Simulation summary

formula & space group & measured & functional & cell volume per atom [A^3/atom] \\
\hline
monoclinic InNHF & P21 & - & HSE06+D3 & 12 \\
monoclinic SeO2 & Pm & SeO2 (P42/mbc): volume = 14.65 Å³/atom (173 K, diffraction) & r2SCAN+rVV10 & 16 \\
Cu5SeS3 & R3m & - & r2SCAN & 17 \\
Mg15BeSnSi15As24P8 & P1 & - & r2SCANh & 23 \\
cubic Zn4Cu4Ca3 & I-43m & - & r2SCAN & 19 \\
tetragonal Pd3La4O8 & I4/mmm & - & r2SCAN & 15 \\
NiPtO3 & P-1 & - & r2SCAN+U & 10 \\
orthorhombic GaSmSrBaS5 & Ima2 & - & r2SCAN & 24 \\